Compound & Space group & Case & Theory & Remark & Result & measured \\
\hline
ε-InSe & - & ε = +3.6% along [11$\bar{2}$0], all other strain components zero & GW (G0W0@HSE06) & - & computed lowest direct bandgap 1.256 eV & unstrained InSe (P-6m2): band gap 1.31 eV (4 K, near-band-edge photoluminescence peak) \\
pyrite-type GeN2 & Pa-3 & - & N12-SX & - & computed lowest direct bandgap 4.524 eV; median photon energy of the optical transitions 10.04 eV & - \\
C8H16N2O8S2 & P-1 & at 1.5 GPa & DD-r²SCANH & - & computed lowest direct bandgap 6.575 eV & - \\
Ba1 F6 Ni1 & R$\bar{3}$m, rhombohedral & - & DFT-HSE06 & - & computed lowest direct bandgap 3.817 eV & - \\
C$_{12}$H$_{14}$N$_2$O$_2$S$_4$ & P2$_1$/c, monoclinic & - & r²SCAN+D3(BJ) & - & computed lowest direct bandgap 1.527 eV & - \\
CsYbO2 & R-3m & - & DFT-PBEsol & 4f levels left out & computed lowest direct bandgap 2.648 eV & - \\
PbSnMgTe3 & Imm2 & +3% biaxial strain in the (100) plane, other dimensions held & DFT-HSE06 & - & computed lowest direct bandgap 1.334 eV; E$_{strain}$ 16.14 meV atom⁻¹; ⟨σ$_∥$⟩ (tension positive) 2.546 GPa & - \\
PNO2F6 & C2/m & -1% biaxial strain in the (001) plane & B1WC & - & computed lowest direct bandgap 5.457 eV & - \\